Formula	Space group	System	Theory	Remark	Result	measured
Li3PSe4(100) surface	I-42m, tetragonal	6.0 Å film	RPBE+D3	-	valence band maximum below the vacuum level 5.14 eV	-
Mo2CrN3	P-6m2, hexagonal	Sb_Mo, 25% Sb	PBEsol	-	density of states within about 0.4 eV of the Fermi energy 0.518 states/eV per atom	-
Li4NF(001) surface	I41/a, tetragonal	7.4 Å film	HSE06	-	valence band maximum below the vacuum level 2.96 eV	-
Li4RhH4	I4/m, tetragonal	Pd_Rh, 1 in 4	r2SCAN	doubtful: it includes the strain energy of another functional's geometry	substitution energy E_sub 0.47 eV	-
ordered MgGe0.5Si0.5N2	Pc, monoclinic	-	GLLB-SC	-	calculated bandgap 5.39 eV	-
HfO2	P42/nmc	(100) surface, 9.0 Å film	LDA	-	electron affinity (EA) 2.23 eV	HfO2 (phase not stated): electron affinity = 2.7 eV
beta-H2CdO2	-	-	vdW-DF-C09	-	V/N 9.5 A^3/atom	H2CdO2 (Cm): volume = 9.85 Å³/atom (diffraction)
TiSi2	-	(001) film, about 8 Å thick	PBEsol	-	lattice parameter a 4.726 angstrom; b-axis lattice constant 4.726 angstrom; average nearest-neighbor distance 2.508 angstrom; geometric thickness (center to center of the outermost atoms) 6.407 angstrom	-
Nb6C2N	P312, trigonal	-	PET-MAD-S 1.6 (machine-learned potential)	-	ΔHf -0.75 eV per atom	-
Ba2AgSb(110) surface	Fm-3m, cubic	11.8 Å film	PBE	-	γ_surf 0.42 J/m2	-
Fe2CoNi(100) surface	I-4m2, tetragonal	3.5 Å film	PBEsol	-	work function φ 4.41 eV	-
BiSb3Te6	Cm, monoclinic	sheet, 1 layer	PBE+D4	-	electron affinity (EA) 3.43 eV	-
ordered In0.5Al0.5N(110) surface	I-42d, tetragonal	10.0 Å film	PBE	doubtful: it includes the strain energy of another functional's geometry	γ_surf 1.82 J/m2	-
SrAgCuSi	R3m	-	PET-MAD-S 1.6 (machine-learned potential)	-	polycrystalline shear modulus in the Voigt-Reuss-Hill approximation 29.78 GPa; polycrystalline Young's modulus (Hill) 76.20 GPa; c11 124.9 GPa; c12 44.86 GPa; c13 31.15 GPa; c33 75.01 GPa	-
ordered In0.5Ga0.5AlSe0.5S2.5	Pm, monoclinic	-	PBEsol	-	mh* (harmonic average over directions) 0.723 m_e; ΔH_mix relative to InGaAl2Se6 (Pm) and InGaAl2S6 (Pm) 6.669 meV/atom	-
LaLuO3(11-20) surface	P3m1, trigonal	3.8 Å film	PBE	-	average nearest-neighbor distance 2.145 angstrom; z_max − z_min of the slab's atomic positions 2.623 angstrom; min. internuclear distance 2.098 angstrom	-